r2SCAN meta-GGA gives barium strontium tungsten oxide (Ba2SrWO6) in C2/m, monoclinic a density of 6.73 g/cm^3, an energy above the convex hull of competing phases of -37 meV/atom and a cohesive energy of 6.08 eV/atom.
DFT (PBE) predicts that hafnium tantalum nitride (HfTa3N6) in C2/m, monoclinic has a formation energy from the elements of -1.0 eV/atom.
r2SCAN+rVV10 predicts that inverse perovskite LiSrF3 has a volume per atom of 11 Å³/atom.
r2SCAN meta-GGA predicts that lithium aluminum germanide (Li3AlGe) in R3m, rhombohedral (wavelength: 200, thickness: 10) has a chroma C* of 3, a flat-surface solar absorptance of 49 %, a visible light transmittance of a 10 nm thick film of 18 % and a spectral width of the hyperbolic region of 0.00 eV.
r2SCAN meta-GGA gives thorium niobium nitride (ThNbN3) in R3m, rhombohedral a net magnetic moment μ of 0.0 μB/atom.
HSE06 hybrid DFT predicts that calcium chloride (CaCl2) in Fm-3m, cubic has a computed minimum direct energy gap of 6.27 eV. As measured, CaCl2 (Pnnm) has a band gap of 10.5 eV (single crystal, XPS and quantum yield).
r2SCAN+rVV10 gives tantalum niobium oxide (TaNbO4) in Cmmm, orthorhombic a lowest of the three principal plasma energies of 2.97 eV, a flat-surface solar absorptance of 54 %, a plasmonic FOM (−Re ε/Im ε) at 633 nm of 0.53 and a R(633 nm) of 36 %.
r2SCAN with independent particles and HSE06's gap, where absorption reaches 1 per μm gives copper magnesium fluoride (CuMgF5) in C2/c, monoclinic (remark: by direct transitions alone, 0.05 eV above the indirect gap) a photon energy at which the absorption coefficient reaches 1 μm⁻¹ of 3.36 eV.
HSE06 hybrid DFT predicts that GaB2F7 in P1, triclinic has a computed band gap of 6.8 eV.
HSE06 hybrid DFT predicts that SbPSe3 in R3m, rhombohedral has a computed minimum direct energy gap of 0.76 eV.
r2SCAN+rVV10 predicts that HfGeO4 in I41/a, tetragonal has a volume per atom of 10 Å³/atom. As measured, it has a volume of 10.34 Å³/atom (diffraction).
DFT (PBEsol) gives sodium copper phosphide (NaCu2P2) in I4/mmm, tetragonal an electrical resistivity at 300 K of 10 μΩ·cm.
self-consistent phonons (a learned potential corrected by r2SCAN, on DFT's structure as the potential relaxed it when warm) gives calcium gallium silicide (Ca4Ga3Si5) in Fmm2, orthorhombic (temperature: 300) a lattice anharmonicity σ at 300 K (SCPH with an r²SCAN-corrected force field, zero-point effects omitted) of 0.41.
r2SCAN meta-GGA gives Rh2O3(II)-type Al2O3 a G of 164 GPa and a Young's modulus (Y) of 406 GPa. Experimentally, Al2O3 (R-3c) has a Young's modulus of 390 GPa (99.5% Al2O3 ceramic). Experimentally, Al2O3 (α (corundum), R-3c) has a shear modulus of 162 GPa (ceramic, 99.9% pure).
r2SCAN meta-GGA predicts that intermetallic Ru2GaAl2 in I4/mmm, tetragonal has a density of 7.97 g/cm^3, an energy above the convex hull of competing phases of 40 meV/atom, a cohesive energy of 5.14 eV/atom and a DOS at EF of 0.23 per eV per atom.
r2SCAN meta-GGA gives bismuth thorium oxide (Bi2ThO5) in C2/m, monoclinic a density of 9.16 g/cm^3, an energy above the convex hull of competing phases of 53 meV/atom and a cohesive energy of 5.41 eV/atom.
r2SCAN with independent particles and r2SCAN's gap, where absorption reaches 1 per μm gives Ca3AsH3 in Pm-3m, cubic (remark: by direct transitions alone, 0.50 eV above the indirect gap) a photon energy at which the absorption coefficient reaches 1 μm⁻¹ of 3.24 eV.
r2SCAN meta-GGA gives sodium silver lead fluoride (Na2AgPbF5) in Cmc21, orthorhombic a volume per atom of 15 Å³/atom.
r2SCAN with spin-orbit coupling predicts that barium aluminum niobium oxide (Ba2AlNbO6) in Fm-3m, cubic (temperature: 600, doping: 21) has an electron conductivity effective mass at n = 10²¹ cm⁻³ and 600 K of 1.57 m_e, a maximum n-type power factor at 600 K (τ = 10 fs) of 65.9 μW/(cm K²), a maximum n-type power factor along the best axis at 600 K (τ = 10 fs) of 65.9 μW/(cm K²), a conductivity effective mass m*c at 600 K for a hole concentration of 10²¹ cm⁻³ of 2.14 m_e, a peak thermoelectric power factor (PF) for holes at 600 K with a constant relaxation time of 10 fs of 67.7 μW/(cm K²) and a best-axis power factor S²σ at optimal hole doping at 600 K for a relaxation time of 10 fs of 67.7 μW/(cm K²).
DFT (PBEsol) predicts that CaMg2PdAg2 in P-3m1 has a density of 5.98 g/cm^3 and a DOS at EF of 0.42 per eV per atom.
r2SCAN+rVV10 predicts that barium arsenide (Ba5As3) in P63/mcm, hexagonal has a maximum local magnetic moment of 0.06 μ_B and a saturation magnetisation μ_0M_s of 0.04 T.
DFT (PBEsol) predicts that TeO2 in P21/c has a density of 5.77 g/cm^3. Experiment gives TeO2 (tetragonal, P41212) a density of 5.99 g/cm³ (298 K, X-ray density).
r2SCAN, of the electrons alone gives lead mercury bromide (PbHgBr4) in C2/m, monoclinic an optical birefringence of 0.305 and a n of 2.167.
HSE06+D3 gives K2O in P63/mmc a computed band gap of 4.3 eV.